Calculated properties

strontium ruthenium gallium oxide (Sr4RuGaO8) in Cmmm, No. 65 was studied in HSE06 (remark: not the ground state), where its computed largest energy gap near the Fermi level equals 2.349 eV, its computed HOMO-LUMO gap equals 2.349 eV and its largest local magnetic moment (spin contribution) equals 1.796 μ_B.
A Ti_{Si} (q = 0) center in titanium orthosilicate in P-421m, No. 113 (supercell of 48 atoms) was studied in HSE06, where its computed largest energy gap near the Fermi level equals 3.304 eV and its computed HOMO-LUMO gap equals 3.304 eV.
A 2D sheet of iron cobalt telluride (FeCoTe4) in P2/m, No. 10 (1 layer thick) was studied in PBEsol+DMFT, where its max. long-lived d moment (PM state) equals 1.551 μ_B, its maximum instantaneous local moment of a d shell equals 2.133 μ_B and its ratio of the quasiparticle effective mass to the band mass equals 2.748.
Zr3Ni4Si4 in Immm was studied in MACE-MPA-0 (machine-learned potential), where its Debye temperature ΘD from the average sound velocity equals 550.9 K.
Within r2SCAN+SOC, an Ag_{Ti} center in Ti-Mo compound TiMo4 in R-3m, No. 166 (1/7 substitution) (remark: doubtful: it includes the strain energy of another functional's geometry) is found to have a ΔE_sub of 2.75 eV.
A sheet of GeI2 in P63mc (1 layer) was studied in rVV10, where its ionization potential equals 6.09 eV.
Within HSE06+D3(BJ), Zr2TaSe5Te in Cm, No. 8 is found to have a mean density of states in a window of roughly ±0.4 eV centred on EF of 0.289 states/eV per atom.
A Pb_{Te} (q = 0) center in Pb4SSe2Te in P2/m, No. 10 (supercell of 32 atoms) was studied in LDA, where its total spin magnetic moment of the cell equals 0.000 μ_B and its largest local magnetic moment (spin contribution) equals 0.000 μ_B.
Within HSE12, the (101) surface plane of copper aluminium diselenide in P42/m, No. 84 (12.5 Å slab) is found to have a computed electronic band gap of 3.55 eV. As measured, bulk CuAlSe2 (I-42d) has a band gap of 2.67 eV (295 K).
A H_{i} (q = 0) center in Hf4BN2 in Cmcm, No. 63 (supercell of 42 atoms) was studied in r2SCAN (remark: doubtful: the average over energy may be far from the value at the Fermi level itself, and can even change the other way), where its mean density of states in a window of roughly ±0.4 eV centred on EF equals 0.306 states/eV per atom.
Within HSE06, a V_{Sb} (q = 0) center in strontium calcium antimonide (SrCa8Sb6) in R-3, No. 148 (supercell of 30 atoms) is found to have a computed largest energy gap near the Fermi level of 0.587 eV, a computed HOMO-LUMO gap of 0.190 eV, a total spin magnetic moment of the cell of 1 μ_B and a largest local magnetic moment (spin contribution) of 0.107 μ_B.
Within MS1, the (100) surface of GaAlSb2 in Pmn21 (13.0 Å film) is found to have an electron affinity of 3.86 eV.
A Sb_{Bi} center in trirutile-type MgBi2O6 (Sb doping level: 6.25%) was studied in HSE06, where its computed largest energy gap near the Fermi level equals 1.284 eV and its computed HOMO-LUMO gap equals 1.284 eV. Experiment gives MgBi2O6 (P42/mnm) a band gap of 1.8 eV (approximate, n-type conducting).
A neutral N vacancy (site 1 of 4) in Ti4NbCN4 in R3m (40-atom cell) was studied in PBEsol, where its mean density of states in a window of roughly ±0.4 eV centred on EF equals 0.376 states/eV per atom.
Within SevenNet-l3i5 (machine-learned potential), In4AlGaP2Bi4 in C222, No. 21 is found to have a shear modulus (VRH average) of 13.49 GPa, a VRH Young's modulus of 36.55 GPa, a max. Γ phonon freq. (computed cell) of 299.4 cm⁻¹, a ΔE_mix vs. I-4m2 In2GaPBi2 and I-4m2 In2AlPBi2 of 0.920 meV atom⁻¹, a Poisson's ratio (Voigt–Reuss–Hill average) of 0.355 and a longitudinal wave velocity of the polycrystalline aggregate of 3.152 km/s.
The (110) surface plane of Ti-Cu-Ga compound Ti4CuGa5 in P4/m, No. 83 (17.5 Å slab) was studied in HSE06, where its computed electronic band gap equals 0.00 eV.
The (010) surface plane of BaAu2GeTe4 in I222, No. 23 (4.0 Å slab) was studied in PBEsol, where its ionization potential equals 5.20 eV.
Within SevenNet-0 (machine-learned potential), lutetium scandium niobium oxide (LuScNb2O8) in P2, No. 3 is found to have an atomic volume of 12.4 A^3/atom.
Within PBEsol, iridium ruthenium oxide (Ir3RuO8) in Immm, No. 71 is found to have an enthalpy of formation of -0.95 eV atom⁻¹.
An Ir_{Nb} center (site 1 of 3) in niobium(IV) selenide in P-6m2, No. 187 (1/12 substitution) was studied in r2SCAN+D3(BJ), where its ΔE_sub equals 1.81 eV.
Within SevenNet-l3i5 (machine-learned potential), the Ca-Cu-Bi compound CaCuBi in P4/nmm, No. 129 is found to have a shear modulus (VRH average) of 5.84 GPa, a VRH Young's modulus of 16.53 GPa, a c11 of 49.42 GPa, a c12 of 22.47 GPa, a c13 of 22.31 GPa and a c33 of 57.67 GPa.
the Ta-Nb-Mo-Cr compound TaNbMoCr in F-43m, No. 216 was studied in r2SCAN, where its atomic volume equals 15.7 A^3/atom.
The (010) surface plane of vanadium carbide (V3C) in Pnma, No. 62 (9.8 Å slab) was studied in r2SCAN, where its surface energy per unit area equals 3.23 J m⁻².
Within HSE06+D3(BJ), zirconium monotelluride in P4/nmm, No. 129 is found to have a computed electronic band gap of 0.00 eV.
Within HISS, sodium cobalt sulfide (Na2CoS2) in Ibam, No. 72 is found to have a largest local magnetic moment (spin contribution) of 2.509 μ_B.
Within mTASK, a 2D sheet of diindium pentatelluride in C2/m, No. 12 (1 layer thick) is found to have an electron affinity of 3.35 eV.
Within PBEsol+D3, Na2Sb2Se3S in Pm, No. 6 (remark: doubtful: it includes the strain energy of another functional's geometry) is found to have an enthalpy of formation of -0.73 eV atom⁻¹.
Within PBEsol, the (110) surface plane of rubidium platinum sulfide (Rb2Pt3S4) in Fmmm, No. 69 (5.5 Å slab) is found to have an electron affinity of 3.13 eV.
B2AsP in Pmc21, No. 26 was studied in PBEsol, where its ΔE_mix vs. P63mc BP and P63mc BAs equals 8.009 meV atom⁻¹.
wurtz-stannite Ag2CdSiS4 was studied in HISS, where its computed largest energy gap near the Fermi level equals 2.742 eV and its computed HOMO-LUMO gap equals 2.742 eV. Experiment gives it a band gap of 2.56 eV (powder, diffuse reflectance).
Within r2SCAN, a neutral As vacancy (site 4 of 8) in GaAl3As4 in P3m1 (64-atom cell) is found to have a largest local magnetic moment (spin contribution) of 0.093 μ_B.
The (110) surface plane of half-Heusler HoPdBi (4.7 Å slab) was studied in PBEsol, where its net magnetic moment μ equals 1.24 μ_B/atom.